First-principles data

crystal & space group & case & theory & result & lab value \\
\hline
Mn$_2$Th & Fd-3m, No. 227 & - & DFT (r2SCAN) & density ρ 9.21 g cm⁻³; ΔE vs. competing phases -6 meV/atom; cohesion energy 4.16 eV/atom; DOS(E$_F$) 0.66 per eV per atom & - \\
SrLiBO$_3$ & C2/m, No. 12 & - & hybrid DFT (HSE06) & mean atomic volume 11.0 Å³ per atom & SrLiBO3 (P21/c): volume 11.64 Å³/atom (diffraction) \\
AuLiCl$_2$ & R-3m, No. 166 & gap: HSE06, wavelength: 589, thickness: 500 & HSE06 (with PBE's spin-orbit coupling added) & calculated difference between the minimum direct and fundamental band gaps including spin–orbit coupling 0.58 eV & - \\
elpasolite InKCs$_2$F$_6$ & Fm-3m, No. 225 & - & DFT (PBE) & E$_{form}$ -2.75 eV/atom & - \\
Pu2C3-type yttrium sesquicarbide & - & - & DFT (PBE) & magnetic moment per atom 0.00 μ_B/atom & - \\
Fe$_3$Mg$_7$O$_{10}$ & P-1, No. 2 & - & r2SCAN+U & E$_{form}$ -2.56 eV/atom & - \\
TaNiBe2B2 & Cmmm & - & DFT (r2SCAN) & magnetic moment per atom 0.00 μ_B/atom & - \\
Pt$_3$Co$_4$Nb & P-4m2, No. 115 & - & DFT (r2SCAN) & mean atomic volume 13.4 Å³ per atom & - \\
IrRuLaO$_6$ & P312, No. 149 & - & DFT (r2SCAN) & density ρ 7.19 g cm⁻³; ΔE vs. competing phases 59 meV/atom; cohesion energy 5.59 eV/atom & - \\
SnZnCa & P6$_3$mc, No. 186 & - & DFT (r2SCAN) & magnetic moment per atom 0.00 μ_B/atom & - \\
magnesium tetraphosphide & P4$_1$2$_1$2, No. 92 & - & DFT (r2SCAN) & magnetic moment per atom 0.00 μ_B/atom & - \\
Ag$_2$NaSbS$_3$ & Cc, No. 9 & - & hybrid DFT (HSE06) & calculated E$_g$^dir 2.56 eV & - \\
TiCrCl$_8$ & F-43m, No. 216 & - & DFT (PBE) & E$_{form}$ -1.32 eV/atom & - \\
RhFeCa$_3$O$_6$ & R-3c, No. 167 & - & DFT (r2SCAN) & mean atomic volume 11.8 Å³ per atom & volume 11.94 Å³/atom (diffraction) \\
GaRh$_4$Co$_2$Ge & R-3m, No. 166 & - & DFT (r2SCAN) & magnetic moment per atom 0.65 μ_B/atom & - \\
tetragonal zirconium oxysulfide & P4/nmm, No. 129 & - & hybrid DFT (HSE06) & magnetic moment per atom 0.00 μ_B/atom & - \\